compound; symmetry; system; method; remark; result; measured
SnSb2Te4; R-3m; niobium incorporated on the antimony sublattice, 1/8 substitution; LAK; doubtful: it includes the strain energy of another functional's geometry; substitution energy -0.58 eV; -
tetragonal zirconium trialuminide(1 0 0); -; slab thickness = 6.0 Å; r2SCAN meta-GGA; -; "mean distance to the nearest neighbour 2.825 Å; distance between the film's outermost nuclei 4.237 Å; shortest distance between two atoms 2.783 Å"; -
AgBGeO4; I-4; -; HSE06 hybrid DFT; -; volume 12.0 Å³/atom; -
ordered BaSe0.4S0.4Te0.2; Immm; -; B1WC; -; calculated band gap 2.67 eV; -
La2FeSnO6; R-3; yttrium incorporated on the lanthanum sublattice, 1/6 substitution; WC; "not the ground state; doubtful: it includes the strain energy of another functional's geometry"; substitution energy 0.13 eV; -
chalcopyrite zinc tin diarsenide; -; nickel incorporated on the zinc sublattice, 1/8 substitution; r2SCAN meta-GGA; doubtful: the moment doesn't fit the electron count, so bands are partly filled on this k-mesh; "net spin moment of the cell 1.185 μB; largest spin moment on one atom 0.711 μB"; -
Y2Ir3Ga; R-3m; neutral Ga vacancy, 24-atom cell, from the pure elements; DFT (PBEsol); -; defect formation energy 3.08 eV; -
Al3PO7; R3m; -; r2SCAN meta-GGA; -; "calculated widest gap near the Fermi level 6.321 eV; calculated gap between filled and empty levels 6.321 eV"; -
Ti6Sn2O(0001); P-3m1; slab thickness = 4.7 Å; SevenNet-l3i5 (machine-learned potential); -; surface energy 1.21 J/m2; -
strontium aluminum niobate; I4/m; arsenic incorporated on the oxygen sublattice (site 1 of 2), 1/24 substitution; AM05; -; "calculated widest gap near the Fermi level 1.553 eV; calculated gap between filled and empty levels 0.000 eV"; -
Nb6AlSn; Pm-3; -; AM05; -; density of states within about 0.4 eV of the Fermi level 1.198 states/eV per atom; -
BaMg2Ag4Zn; R-3m; -; HSE06 hybrid DFT; -; density of states within about 0.4 eV of the Fermi level 0.367 states/eV per atom; -
Hf2Mn3Ga; R-3m; zirconium incorporated on the hafnium sublattice, 1/8 substitution; r2SCAN+SOC; -; substitution energy 0.09 eV; -
Ti2Nb4Co7; R3m; aluminum incorporated on the titanium sublattice (15-fold site), 1/8 substitution; DFT (PBEsol); -; "density of states within about 0.4 eV of the Fermi level 1.237 states/eV per atom; spin polarisation near the Fermi level -4.06 %; net spin moment of the cell 4.816 μB; largest spin moment on one atom 0.746 μB"; -
SrMgPt2Sn(1 0 0); I-4m2; slab thickness = 8.7 Å; TM; doubtful: it includes the strain energy of another functional's geometry; surface energy 1.16 J/m2; -
Ir2Co; I4/mmm; -; SevenNet-l3i5 (machine-learned potential); -; energy of formation -0.03 eV/atom; -
W2Fe3P(10-10); P6_3/mmc; slab thickness = 12.3 Å; r2SCAN meta-GGA; -; net moment 1.20 μB/atom; -
Fr2Se; -; (110) film, about 15 Å thick, with Cs for the outermost Fr; r2SCAN meta-GGA; -; ionization energy 3.17 eV; -
WIr2Ga(1 1 0); P4/mmm; slab thickness = 4.0 Å; HSE06 hybrid DFT; -; calculated band gap 0.00 eV; -
YZnGa5; P4/mmm; In substituting for Ga (11-fold site), 1 in 20; DFT (PBEsol); -; density of states within about 0.4 eV of the Fermi level 0.345 states/eV per atom; -
dihafnium selenide(10-10); P6_3/mmc; slab thickness = 11.8 Å; MGGAC; -; work function 4.23 eV; -
Ca8As5S; I-4; neutral arsenic vacancy (site 2 of 2), 28-atom supercell, elemental reference states; DFT-LDA; doubtful: it includes the strain energy of another functional's geometry; defect formation energy 1.66 eV; -
Zn7Al; Fm-3m; neutral Al-on-Zn antisite (next to 2 Al and 10 Zn), 32-atom cell; r2SCAN meta-GGA; -; density of states within about 0.4 eV of the Fermi level 0.301 states/eV per atom; -
strontium orthovanadate; R-3m; -; BLYP; -; "calculated widest gap near the Fermi level 3.811 eV; calculated gap between filled and empty levels 3.811 eV"; band gap 3.45 eV (powder, 295 K, UV-visible diffuse reflectance)
Mg4IrRh3(10-10); R-3m; slab thickness = 5.0 Å; DFT (PBEsol); -; work function 3.65 eV; -
Ga5AlN6; Pmm2; -; HSEsol; -; "calculated widest gap near the Fermi level 3.286 eV; calculated gap between filled and empty levels 3.286 eV"; -
Pt3PdCoNiSi6; Pm; -; r2SCAN meta-GGA; -; energy of formation -0.49 eV/atom; -
In4Al2P5As; Cm; silicon incorporated on the phosphorus sublattice (site 3 of 5), 1/15 substitution; r2SCAN meta-GGA; -; "calculated widest gap near the Fermi level 1.449 eV; calculated gap between filled and empty levels 0.000 eV"; -
CaAg2SiSe4(1 0 0); I222; slab thickness = 14.1 Å; DFT (PBEsol); doubtful: the cells may differ in a second way, such as a distortion that only some of them made, so their differences needn't come from the stated change; surface energy 0.21 J/m2; -
ordered Mg0.5Zn0.5InSiN3; P1; -; DFT (PBEsol); -; "density 5.327 g/cm³; mean distance to the nearest neighbour 1.853 Å; lattice constant a 5.156 Å; lattice constant b 5.661 Å; lattice constant c 5.662 Å; mean distance from Zn to its 4 nearest neighbours 2.056 Å"; -
HfPdAgIn(1 1 0); F-43m; slab thickness = 7.0 Å; r2SCAN meta-GGA; -; surface energy 1.39 J/m2; -
Hf4MoPd; P4/mmm; yttrium incorporated on the hafnium sublattice (next to 9 Hf, 1 Mo and 4 Pd), 1/16 substitution; r2SCAN meta-GGA; -; density of states within about 0.4 eV of the Fermi level 1.157 states/eV per atom; -